{"formula": "AuAgIn₃Sn intermetallic", "sg": "No. 25", "xc": "HISS", "lowest zone-center optical phonon frequency (negative if imaginary) [cm⁻¹]": 48.92}
{"formula": "tin tungsten molybdenum sulfide (SnWMoS₆)", "sg": "No. 8", "xc": "LDA", "remark": "doubtful: the gap is so narrow that the bands may be inverted", "m_h* (harmonic average over directions) [m0]": 3.204}
{"formula": "Sn₃GeS₂Se₆", "sg": "No. 156", "case": "-1.6% (0001) biaxial strain", "xc": "MACE-MPA-0+D3(BJ) (machine-learned potential)", "remark": "without LO-TO splitting", "top zone-centre optical mode [cm⁻¹]": 326}
{"formula": "BeMg3Se2Te2", "sg": "Pmm2", "xc": "r²SCAN", "remark": "without LO-TO splitting", "top zone-centre optical mode [cm⁻¹]": 454}
{"formula": "CdGePBi", "sg": "No. 24", "xc": "PBEsol", "volume [Å^3/atom]": 27.3}
{"formula": "sodium gallium selenide (NaGaSe₂)", "sg": "No. 166", "xc": "r²SCAN", "remark": "doubtful", "lattice constant c [Å]": 20.72}
{"formula": "Ag₂Ga₂GeO₆", "sg": "No. 12", "xc": "HSE06", "calculated band gap E_g [eV]": 2.43}
{"formula": "gallium aluminum phosphide (Ga₂AlP₃)", "sg": "No. 119", "case": "biaxially strained by +1.5% in the (001) plane, cell otherwise fixed", "xc": "HSE06", "calculated minimum vertical band gap [eV]": 2.439}
{"formula": "potassium aluminum oxide (KAlO₃)", "sg": "No. 99", "xc": "r2SCAN-L", "calculated band gap E_g [eV]": 0.00}
{"formula": "Mg₅CdPt₄Au₂ intermetallic", "sg": "No. 139", "xc": "PET-OMat-S (machine-learned potential)", "S-wave velocity of the polycrystalline material [km/s]": 1.982, "Debye temperature derived from elastic moduli [K]": 257.7}
{"formula": "tin silicide (Sn₃Si₇)", "sg": "No. 119", "case": "at 1 gigapascals", "xc": "MS0", "density of states within about 0.2 eV of the Fermi energy [states/eV per atom]": 0.087}
{"formula": "ZrAlC2", "sg": "P4/mmm", "xc": "PET-OMat-S (machine-learned potential)", "lowest zone-center optical phonon frequency (negative if imaginary) [cm⁻¹]": 184.4}
{"formula": "alpha-ZnP₂", "sg": "No. 96", "case": "sheared by +4.5% between the [001] and [100] axes", "xc": "PBEsol", "lowest zone-center optical phonon frequency (negative if imaginary) [cm⁻¹]": 57.16, "average high-frequency dielectric constant": 10.38, "long-wavelength index of refraction (isotropic average)": 3.222, "observed": "unstrained ZnP2 (P41212): refractive index = 3.115 (single crystal, at 632.8 nm, along c, 293 K)"}
{"formula": "CuPt intermetallic", "sg": "No. 129", "xc": "PET-OMat-S (machine-learned potential)", "remark": "without LO-TO splitting", "top zone-centre optical mode [cm⁻¹]": 233}
{"formula": "CdInGa4", "sg": "I-4m2", "xc": "vdW-DF-cx", "density of states within about 0.4 eV of the Fermi energy [states/eV per atom]": 0.401}
{"formula": "L12 Pt3Ag", "sg": "Pm-3m", "case": "+2% uniaxial strain along [110], other dimensions held", "xc": "optB88-vdW", "calculated band gap E_g [eV]": 0.00}